Computed values

Experiment gives unstrained Y2O3 (Ia-3) a band gap of 5.6 eV (approximate). We ran revPBE on A-type Y2O3 [P-3m1] (+1% biaxial strain in the (0001) plane, other dimensions held) and found that its computed direct gap Eg,dir is 4.272 eV.
We ran HSE on Rb4GaVF12 [P-3m1] (-1.5% uniaxial strain along [0001]) and found that its computed direct gap Eg,dir is 2.746 eV.
We ran HSE on orthorhombic Hf₂ZrTiO₈ [Cmm2] (-3% strain applied along the [100] axis) and found that its computed direct gap Eg,dir is 4.210 eV.
We ran HSE06@PBE on orthorhombic InGa₂P₂As [Imm2] and found that its computed direct gap Eg,dir is 1.500 eV.
When orthorhombic SnSi₂Ge₃ [Imm2] is calculated with GGA-PBEsol, the computed direct gap Eg,dir is 0.501 eV.
When unstrained CaZn2N2 (crystalline CaZn2N2, P-3m1) is measured, the band gap is 1.9 eV (powder, 300 K, optical absorption). We ran HSE06+D3(BJ) on trigonal CaZn₂N₂ [P3̄m1] (lattice parameters set to SrZn₂N₂ values) and found that its computed direct gap Eg,dir is 1.254 eV.
When monoclinic SnGe₃Se₂S₂ [Pm] (-1.5% (001) biaxial strain) is calculated with HSE06@PBE, the computed direct gap Eg,dir is 1.489 eV.
When rhombohedral MgCdSSe [R3m] is calculated with GGA-PBEsol, the computed direct gap Eg,dir is 1.157 eV.
When monoclinic In₅PAs₂Sb₂ [Cm] (-2.4% (010) biaxial strain) is calculated with r²SCAN, the computed direct gap Eg,dir is 0.263 eV.
Experimentally, unstrained LiInTe2 (tetragonal, I-42d) has a band gap of 1.5 eV (direct). When tetragonal LiInTe₂ [I4̄2d] (lattice parameters set to LiGaTe₂ values) is calculated with PBE0@PBE, the computed direct gap Eg,dir is 3.107 eV.
We ran GGA-PBE on trigonal YGa₂N₃ [P3̄m1] and found that its computed direct gap Eg,dir is 1.391 eV.
When orthorhombic Sc₂GaN₃ [Immm] (+3.6% strain applied along the [100] axis) is calculated with GW (G0W0 from PBE), the computed direct gap Eg,dir is 2.729 eV.
We ran PBE0 on tetragonal MgCdTe₂ [I4̄2d] (+3% strain applied along the [001] axis) and found that its computed direct gap Eg,dir is 2.963 eV.
When orthorhombic TiSnO₄ [Cmmm] is calculated with GW (G0W0 from LDA), the computed direct gap Eg,dir is 3.401 eV.
Experimentally, unstrained K2PdCl4 (P4/mmm) has an optical gap of 1.83 eV (single crystal, 8 K, optical absorption). We ran GW (G0W0 from PBE) on tetragonal K₂PdCl₄ [P4/mmm] (+1.5% (001) biaxial strain) and found that its computed direct gap Eg,dir is 4.025 eV.
When hexagonal SnC [P6₃mc] (+3% (0001) biaxial strain, out-of-plane dimension fixed) is calculated with HSE06@PBE, the computed direct gap Eg,dir is 1.130 eV.